With r²SCAN, we obtain for ZrRb$_2$F$_6$ (No. 63) an average volume per atom of 15.8 A^3/atom. Experimentally, ZrRb2F6 (P-3m1) has a volume of 17.60 Å³/atom (diffraction).
With r²SCAN, we obtain for IrZnF$_6$ (No. 148) (remark: the magnetic order is undecided) a max. atomic moment of 0.52 μB, a magnetization of 0.12 T and a min(E$_{non}$-FM) − E$_{FM}$ of 0.0 meV per magnetic atom.
Calculations on SrIBr (Pnma) with HSE yield a calculated minimum direct band gap of 4.55 eV. In the lab, it shows an optical gap of 5.7 eV (78 K).
Calculations on YZrSi2 (P21/m) with GGA-PBE yield a ρ$_{calc}$ of 5.01 g cm⁻³, an energy relative to competing phases of 29 meV per atom, a cohesive energy of the solid of 5.75 eV per atom and a density of states at the Fermi level of 0.42 per eV per atom.
Calculations on a (311)-oriented zincblende InAs surface with r2SCAN+rVV10 yield a surface formation energy of 0.85 J/m2. In the lab, InAs (F-43m) shows a surface energy of 0.43 J/m² (single crystal, (110) face, indentation).
With GGA-PBEsol, we obtain for Co$_3$Lu$_2$Si$_5$ (No. 128) (remark: the magnetic order is undecided) a magnetization M of 0.01 Bohr magnetons per atom.
Calculations on Si: silicon with 1 H added and 2 Si removed, in charge state −1, structure 5a677a with PBEsol yield an E − E$_{initial}$ of -0.55 eV.
With HSE (33% exact exchange) defect energies in mass action, we obtain for CuI with 40% CuBr, doped with 10^18.5 cm⁻³ Li, grown at 200 °C with anion share 0.8 (remark: an upper limit) a log10 of the compensating charge concentration in cm⁻³ of 12.
With PBE, we obtain for the TiN-gated HfO$_2$/SiO$_2$ bilayer (1.8 nm/0.7 nm) containing 1 cap-plane Zr along with 3 O-plane and 4 contact-plane vacancies a gate voltage at threshold of -0.232 V, a log10(J$_G$) of -1.65 A/cm², an effective work function of 3.97 eV and an interfacial work of separation of 9.23 J/m2.
With r²SCAN, we obtain for In$_2$Ni (No. 123) an average volume per atom of 19.5 A^3/atom.
Calculations on PdYH (No. 63) (spin polarisation off) with r²SCAN yield an enthalpy of formation of -0.76 eV per atom.
Calculations on ThGeTe (I4/mmm) with GGA-PBEsol yield a ρ$_{calc}$ of 9.11 g cm⁻³ and a density of states at the Fermi level of 0.20 per eV per atom. Experiment gives ThGeTe (tetragonal) a density of 8.97 g/cm³ (powder, X-ray density).
With r2SCAN+rVV10, we obtain for Th$_2$LiTe$_3$ (No. 166) an average volume per atom of 30.2 A^3/atom.
With GGA-PBE, we obtain for Ni$_4$CsS$_4$ (No. 65) an average volume per atom of 23.4 A^3/atom.
Calculations on CdAg$_2$SiS$_4$ (No. 121) with r²SCAN yield a magnetization M of 0.00 Bohr magnetons per atom.
Calculations on a (021)-oriented NiZrH surface (No. 63) (spin polarisation off) with r2SCAN+rVV10 yield a work function Φ of 4.14 eV.
Calculations on the HKMG stack (HfN gate, 2.4 nm HfO$_2$ HK, 0.7 nm SiO$_2$ IL, O plane containing 3 N) with PBEsol interface lineup with HSE06 oxide band edges yield an effective work function of 3.72 eV.
Calculations on 10 µm of 2H-GaN, doped to 6e15 cm⁻³ with PBE electron-phonon scattering with PBE bands corrected to HSE06, in an energy-diffusion equation yield an electron drift velocity at the onset of breakdown of 1.08 10⁷ cm/s.
Calculations on a (110)-oriented Heusler AlZrNi$_2$ surface (spin polarisation off) with GGA-PBE yield a surface formation energy of 1.62 J/m2.
Calculations on a (101)-oriented RhLaAs surface (No. 109) with GGA-PBE yield a surface formation energy of 1.10 J/m2.
Calculations on Au$_2$IrTi$_2$ (No. 139) (spin polarisation off) with r2SCAN+rVV10 yield an enthalpy of formation of -0.59 eV per atom.
Calculations on a (110)-oriented MgLiAs surface (No. 216) with r2SCAN+rVV10 yield a surface formation energy of 0.85 J/m2.
With r²SCAN, we obtain for CuLiK$_2$F$_4$ (No. 123) a ρ$_{calc}$ of 2.85 g cm⁻³, an energy relative to competing phases of 118 meV per atom and a cohesive energy of the solid of 3.86 eV per atom.
With GGA-PBE, we obtain for a (100)-oriented NaCl-type LaN surface a surface formation energy of 0.49 J/m2.